Simulation summary

Within DFT (r2SCAN), Pt8Fe (space group I4/mmm, tetragonal) is found to have a volume per atom of 15.0 Å³ per atom. Within r2SCAN+rVV10, Be2Zn2CdS5 (space group P21, monoclinic) is found to have a volume per atom of 18.1 Å³ per atom. Within DFT (r2SCAN), ZrHfC2 (space group I41/amd, tetragonal) is found to have a volume per atom of 12.8 Å³ per atom. MnTi3Te6 (space group R-3) was studied in DFT (r2SCAN), where its volume per atom equals 26.3 Å³ per atom. Within DFT (r2SCAN), HgAg3Pd4 (space group Amm2, orthorhombic) is found to have a volume per atom of 16.4 Å³ per atom. Mo4K5SbO16 (space group P1, triclinic) (spin polarisation off) was studied in DFT (r2SCAN), where its volume per atom equals 19.4 Å³ per atom. Bi2SiS4 (space group Ccce) was studied in r2SCAN+rVV10, where its volume per atom equals 24.4 Å³ per atom. Within DFT (r2SCAN), Au2Ti4SiN2 (space group P63/mmc, hexagonal) is found to have a volume per atom of 13.4 Å³ per atom. Within r2SCAN+U, TiHfBa2O6 (space group Fm-3m, cubic) is found to have a volume per atom of 13.6 Å³ per atom. In3Bi2OF13 (space group P-1, triclinic) was studied in r2SCAN+rVV10, where its volume per atom equals 12.8 Å³ per atom. Zr6C5O (space group C2/m) was studied in DFT (r2SCAN), where its volume per atom equals 12.9 Å³ per atom. Hf2CP (space group P63/mmc, hexagonal) was studied in DFT (r2SCAN), where its volume per atom equals 15.2 Å³ per atom. Cr9Si2O15(CH3)2(BO3) (space group P-1, triclinic) was studied in r2SCAN+U+rVV10, where its volume per atom equals 11.6 Å³ per atom. Nb2PdSe6 (space group P21/c) was studied in r2SCAN+rVV10, where its volume per atom equals 22.9 Å³ per atom. Within r2SCAN+rVV10, MgAgSb (space group F-43m) is found to have a volume per atom of 22.7 Å³ per atom. Experimentally, MgAgSb (I-4c2) has a volume of 22.27 Å³/atom (diffraction). wurtz-stannite CdLi2GeS4 was studied in r2SCAN+rVV10, where its volume per atom equals 21.0 Å³ per atom. As measured, it has a volume of 21.10 Å³/atom (296 K, diffraction). GaBiTeO6 (space group P-31c, trigonal) was studied in DFT (r2SCAN), where its volume per atom equals 12.8 Å³ per atom. Within rev-vdW-DF2, 2H-MoS2 (space group P63/mmc) is found to have a volume per atom of 17.9 Å³ per atom. Experiment gives MoS2 (P63/mmc) a volume of 17.73 Å³/atom (diffraction). InAcN2 (space group Pnma, orthorhombic) was studied in hybrid DFT (HSE06), where its volume per atom equals 16.4 Å³ per atom. Within DFT (PBEsol), Al2Ru2Ca2B (space group I4/mmm, tetragonal) is found to have a volume per atom of 18.9 Å³ per atom. Within DFT (r2SCAN), Zr2Hf2RbN5 (space group R3m, rhombohedral) is found to have a volume per atom of 13.5 Å³ per atom. Within r2SCAN+rVV10, TcSnSb10As12Te36 (space group Pm, monoclinic) is found to have a volume per atom of 31.0 Å³ per atom. Within DFT (r2SCAN), BeSiAs2 (space group Pna21, orthorhombic) is found to have a volume per atom of 19.0 Å³ per atom. V2ThLa2N6 (space group I4/mmm, tetragonal) was studied in DFT (r2SCAN), where its volume per atom equals 13.6 Å³ per atom.